Calculated properties

* SnPtSSe₃, two-dimensional (2D) nanosheet: GGA-PBE direction-averaged hole mass mh (harmonic mean) 0.433 m_e
* In3GaSe3S (P3m1), -1.2% biaxial strain in the (0001) plane: PBE+D3(BJ) out-of-plane strain normal to (0001) 0.859 %
* BiAsSe2Te (R3m), on the lattice of BiSbSe2Te: GW (G₀W₀@PBE) calculated Eg 0.56 eV
* orthorhombic ScTaB₂ (#31): GGA-PBEsol volume per atom 11.9 A^3/atom
* tetragonal Na₅CoSO₂ (#123): GGA-PBE magnetization M 0.22 μ_B/atom
* tetragonal FeCo₂CSn (#123), biaxial ε∥ = +1.5%, (001) plane: GGA-PBE (remark: doubtful) magnetization M 0.53 μ_B/atom
* tetragonal IrNiGeSi (#99): GGA-PBEsol electronic density of states near the Fermi level (within about 0.2 eV) 0.393 states/eV per atom, Fermi-surface average of vF 4.760 10⁵ m/s
* rhombohedral NdOF (#166), biaxial ε∥ = -4.5%, (0001) plane: LDA maximum site-projected spin moment 2.963 μ_B
* Zn2SSe (P-4m2), +1% biaxial strain in the (001) plane: GGA-PBE lowest ω_opt(Γ) (< 0 if imaginary) 82.48 cm-1, ⟨ε∞⟩ 6.634, directionally averaged long-wavelength refractive index 2.576
* hexagonal CrIn₂TiO₆ (#187): PET-OMat-S (machine-learned potential) C44 74.83 GPa
* orthorhombic CoAuSn₈ (#21), uniaxial [100] strain of -2%: GGA-PBE calculated Eg 0.00 eV
* PbSnSSe (Pmm2), +4.5% shear strain between [010] and [100]: r²SCAN lowest ω_opt(Γ) (< 0 if imaginary) -45.90 cm-1
* rhombohedral CdTiN₂ (#166), (0001) biaxial strain, ε∥ = +1.6%, ε⊥ = 0: GGA-PBEsol average distance from each atom to its closest neighbor 2.189 Å, shortest center-to-vertex distance in the N coordination polyhedron 2.109 Å, largest N–ligand distance in the first coordination shell 2.109 Å
* trigonal TiTa₃C₄ (#156): LDA mass per unit volume 9.956 g cm⁻³, average distance from each atom to its closest neighbor 2.040 Å, a-axis length 3.388 Å, lattice parameter c 10.72 Å, mean distance between the tantalum site and the 4 closest atoms 2.059 Å
* WSSe, two-dimensional (2D) nanosheet, ε_biax = -1% in plane: HSE (remark: doubtful) electron affinity χ 3.81 eV
* rocksalt NbC (#225): GGA-PBEsol (remark: without LO-TO splitting) ω_max(Γ) 542 cm-1 [measured: zone-centre TO phonon 17 THz, or 567 cm⁻¹ (zone-centre optical mode, TO and LO not distinguished)]
* wurtzite AlSb (P63mc): GGA-PBE C33 104.6 GPa, C44 23.02 GPa
* Ca4PI5 (I4/mmm): LDA calculated direct gap Eg,dir 1.869 eV
* hexagonal WNbSe₂Te₂ (#187): LAK electronic density of states near the Fermi level (within about 0.2 eV) 0.653 states/eV per atom
* tetragonal LuTaPtZn (#99), fixed ScTaPtZn cell: r²SCAN average distance from each atom to its closest neighbor 2.769 Å, mean distance between the lutetium site and the 14 closest atoms 3.051 Å
* hexagonal EuPt₄B (#191): PBE+U volume per atom 16.9 A^3/atom [measured: volume 16.94 Å³/atom (293 K, diffraction)]
* trigonal ZrSiC₂ (#156): PET-OMAD-S (machine-learned potential) C44 2.57 GPa, νH 0.408
* trigonal CdNi₂SiO₆ (#164): PET-OMat-S (machine-learned potential) (remark: doubtful: it relaxed to a cell whose proportions differ from the given one's by over 8%; without LO-TO splitting) ω_max(Γ) 663 cm-1
* trigonal TiIrAl (#156): GGA-PBEsol volume per atom 14.9 A^3/atom
* monoclinic Ba₂VGa₃O₈ (#4): PBE+U a-axis length 5.546 Å, length of lattice vector b 9.363 Å, lattice parameter c 8.977 Å, conventional unit-cell parameter β 93.00 deg
* orthorhombic RbMn₃NbO₉ (#31): PBE+U magnetization M 0.64 μ_B/atom
* hexagonal Ni2In (P63/mmc), at 6 GPa: PET-OMat-S (machine-learned potential) volume per atom 13.5 A^3/atom [measured: Ni2In (P63/mmc) at ambient pressure: volume 13.56 Å³/atom (diffraction)]
* hexagonal HgZnSe₂ (#186): PET-OMat-S (machine-learned potential) C44 17.47 GPa, νH 0.322, longitudinal sound velocity vl (polycrystalline) 3.338 km s⁻¹, isotropic aggregate VS 1.710 km s⁻¹, Debye temperature from elastic constants 189.9 K
* rhombohedral NaLiTa₂O₆ (#155): GGA-PBEsol (remark: doubtful) conduction-band effective mass 0.59 m_e
* monoclinic LaTiTaNbO₈ (#3): MACE-MPA-0 (machine-learned potential) volume per atom 12.9 A^3/atom
* Ni4B3 (C2/c), +3% biaxial strain in the (100) plane: GGA-PBE a-axis length 6.236 Å, length of lattice vector b 5.041 Å, lattice parameter c 8.082 Å, mass per unit volume 7.137 g cm⁻³, average distance from each atom to its closest neighbor 2.000 Å, shortest center-to-vertex distance in the B coordination polyhedron 1.878 Å [measured: Ni4B3 (C2/c): a = 6.428, b = 4.88, c = 7.819 Å (crystal structure refinement, on the paper's own axes); unstrained Ni4B3 (monoclinic, C2/c): density 7.43 g/cm³ (theoretical density from lattice)]
* monoclinic Cd₂Zn₆S₆TeSe (#6), biaxial ε∥ = +3%, (100) plane: Stillinger-Weber (force field) strain-induced change in total energy 17.57 meV per atom, average in-plane stress (tensile positive) 3.991 GPa